DFT results

Pd4SnSi3 (space group Pm, #6) was studied in r2SCAN (remark: metallic, and in good metals electrons carry most of the heat), where its bulk-to-shear modulus ratio equals 2.70, its compressional wave velocity equals 5.10 km s⁻¹, its S-wave velocity VS equals 2.54 km s⁻¹, its average speed of sound equals 2.85 km s⁻¹, its Debye temperature equals 337 K and its κ_min equals 0.89 W/mK.

Within r2SCAN+U, Pb3Fe2(PO4)4 (space group P21/c, #14) is found to have a per-atom electron population of the occupied Pb(6s) states of 1.9, a band center ε_6s − E_VBM of occupied Pb states of -5.05 eV, a per-atom electron population of the occupied Pb(6p) states of 0.8, a band center ε_6p − E_VBM of occupied Pb states of -3.27 eV, a per-atom electron population of the occupied Fe(3d) states of 5.6 and a band center ε_3d − E_VBM of occupied Fe states of -5.85 eV.

Within r2SCAN+U, Ni2Si(P2O7)2 (space group C2/c, #15) is found to have a magnetic moment per atom of 0.0 μB/atom.

Within r2SCAN, monoclinic CsHSO4 is found to have a pressure coefficient of the band gap dE_g/dP of 229 meV/GPa, a calculated band-gap deformation potential dE_g/d ln V of -4.02 eV, a calculated change in the smallest direct energy gap per unit volumetric strain of -4.02 eV and a modulus of hydrostatic compression of 17.5 GPa.

Sr3NbV2O9 (space group P2, #3) was studied in r2SCAN+U, where its mh* (26° from a*) equals 2.1 m_e, its hole mass along the b-axis equals 2.6 m_e and its effective hole mass 9° away from the [10−1] direction equals 6.6 m_e.

Tl2HfBr6 (space group R-3, #148) was studied in r2SCAN + SOC, where its spin-splitting energy ΔE (VB) equals 0.00 meV, its coefficient α of the SOC-induced valence-band spin splitting equals 0.00 eV Å, its ΔSO (conduction band) equals 0.16 eV, its conduction band spin-splitting energy equals 0.00 meV and its conduction-band spin-splitting coefficient α equals 0.00 eV Å.

Within r2SCAN, Ba3Au4In4 (space group Immm) is found to have a Ba 5d contribution to N(EF) in states per eV per Ba atom of 0.66, an Au 5d contribution to N(EF) in states per eV per Au atom of 0.085, an In 5s contribution to N(EF) in states per eV per In atom of 0.056 and an In 5p contribution to N(EF) in states per eV per In atom of 0.88.

Within r2SCAN, RhSb2 (space group Pnnm, #58) is found to have an abs. cross section per particle volume (small sphere in water, 400–700 nm) of 6.5 μm²/μm³ and an abs. cross section per particle volume (small sphere in water, 700–1350 nm) of 4.1 μm²/μm³.

In experiments on CaCd2P2 (P-3m1), the band gap is 1.58 eV (powder, photoluminescence). CaCd2P2 (space group P-3m1, #164) was studied in HSE06, where its calculated band gap equals 1.6 eV.

Within r2SCAN, Sc4FeGa3 (space group P4/mmm, #123) is found to have a formation energy per atom of -0.5 eV atom⁻¹.

Within r2SCAN, Hf2ON2 (space group Cc, #9) is found to have an average QTAIM charge of Hf of 2.50 e, an average QTAIM charge of O of -1.42 e and an average QTAIM charge of N of -1.80 e.

Within r2SCAN, Ag4ZnGa2 (space group Immm, #71) is found to have an imaginary part of the interband dielectric function at 0.5 eV of 103, an imaginary part of the interband dielectric function at 0.75 eV of 68, an imaginary part of the interband dielectric function at 1 eV of 61, an imaginary part of the interband dielectric function at 1.25 eV of 38, an imaginary part of the interband dielectric function at 1.5 eV of 25 and an imaginary part of the interband dielectric function at 2 eV of 15.

SrAu2Al3 (space group C2/m, #12) was studied in r2SCAN, where its dNN(Au–Al) equals 2.54 Å, its dNN(Sr–Au) equals 3.27 Å and its dNN(Sr–Al) equals 3.29 Å.

CoGe13Si17P (space group Pm) was studied in r2SCAN, where its mean atoms-in-molecules (AIM) basin volume for Co equals 15.8 Å3, its mean atoms-in-molecules (AIM) basin volume for Ge equals 22.6 Å3, its mean atoms-in-molecules (AIM) basin volume for Si equals 19.5 Å3 and its mean atoms-in-molecules (AIM) basin volume for P equals 22.0 Å3.

Tl3Er2SbS6 (space group C2/m, #12) was studied in r2SCAN+rVV10 (remark: 4f levels left out), where its calculated smallest direct band-gap energy Eg,dir equals 1.46 eV, its calculated band gap including spin-orbit coupling equals 0.96 eV and its calculated smallest same-k valence-to-conduction gap with SOC equals 1.35 eV.

CsKSe (space group Pnma, #62) was studied in r2SCAN+rVV10, where its E_hull equals 0.0 meV atom⁻¹, its atomisation energy per atom equals 2.81 eV atom⁻¹ and its mass per unit volume equals 3.70 g/cc.